| Crystal | Symmetry | Case | Method | Remark | Volume [Å^3/atom] | measured |
|---|---|---|---|---|---|---|
| WSr₂CO₆ | P1̄, No. 2 | - | HISS | - | 12 | - |
| tetragonal TiPbO₃ | P4mm, No. 99 | uniaxially strained by -1% along [100] | mBEEF | - | 14 | unstrained TiPbO3 (P4mm): volume 12.67 Å³/atom (158 K, diffraction) |
| Zn2HgBiI3 | Pm | - | PET-OMAD-S (machine-learned potential) | doubtful: it relaxed to a cell whose proportions differ from the given one's by over 8% | 38 | - |
| Zn₃Co₄Fe | P4/mmm, No. 123 | - | MACE-MPA-0 (machine-learned potential) | - | 12 | - |
| BClBrI | P2₁/m, No. 11 | at 3 GPa | HSE06+D3 | - | 27 | - |
| Al₂PtHf₆ | P6̄2m, No. 189 | at 8 GPa | DFT-r2SCAN | - | 19 | - |
| Al₃NPAs | P3m1, No. 156 | uniaxially strained by +2% along [11̄00] | DFT-PBEsol | - | 18 | - |
| GeO₂ | I4₁/amd, No. 141 | - | MS-PBEl | - | 11 | GeO2 (P42/mnm): volume 9.26 Å³/atom (diffraction) |
| AlCuNiTi | F4̄3m, No. 216 | under biaxial strain of -1% in the (001) plane | MACE-MPA-0 (machine-learned potential) | - | 13 | - |
| CdSiBi₂ | I4̄2d, No. 122 | uniaxially strained by -1% along [100] | DFT-PBEsol | - | 33 | - |
| HgO | P3221 | - | r2SCAN+D3(BJ) | - | 16 | HgO (Imm2): volume 16.13 Å³/atom (diffraction) |
| Au₂Pt₄CdMg₅ | I4/mmm, No. 139 | at 5 GPa | DFT-PBEsol | - | 16 | - |